At the DFT-HSE06 level, Au5Fe2Si (space group Pbam, #55) (at the lattice parameters of Fe2Rh5Si) shows a density of states within about 0.4 eV of the Fermi level of 0.278 states/eV per atom, a spin polarisation near the Fermi level of -20.65 % and a largest spin moment on one atom of 3.067 μB.
At the MACE-MPA-0 (machine-learned potential) level, Zn4MgSSe4 (space group R3m, #160) shows a volume of 23.7 Å³ per atom.
At the DFT-PBEsol level, AlScLa2O6 (space group C2/m, #12) shows a theoretical band gap of 3.97 eV.
According to TASK, InCaCl3 (space group R3m, #160) has a theoretical smallest direct gap of 5.875 eV.
At the DFT-PBEsol level, BaAu (space group Pnma) (-0.75% uniaxial strain along [010]) shows a volume of 31.7 Å³ per atom. In experiments on unstrained BaAu (Pnma), the volume is 32.83 Å³/atom (diffraction).
At the DFT-PBEsol level, CrTe2F (space group R-3m) shows a volume of 24.7 Å³ per atom.
At the r2SCAN+rVV10 level, Fe2La3O7 (space group I4/mmm, #139) shows a volume of 12.9 Å³ per atom.
At the DFT-HSE06 level, TiSn3S7Se (space group R3m) (-2% uniaxial strain along [0001]) (remark: doubtful) shows a hole mass (harmonic mean over directions) of 0.886 m_e.
At the DFT-HSE06 level, ZnPtVLi (space group F-43m, #216) shows a density of 9.954 g/cm³, a mean distance to the nearest neighbour of 2.584 Å, a lattice constant a of 5.967 Å and a mean distance from the V site to its 8 nearest neighbours of 2.584 Å.
According to rVV10, carbon bisulfide (space group P4_2/mnm, #136) has a volume of 25.8 Å³ per atom.
At the PET-OMat-S (machine-learned potential) level, Rh4MnHf5 (space group P4/mmm, #123) shows a bulk modulus of 176 GPa.
At the TASK level, MoSeTe (space group P3m1) (on the lattice of MnSeTe) shows a theoretical band gap of 0.00 eV.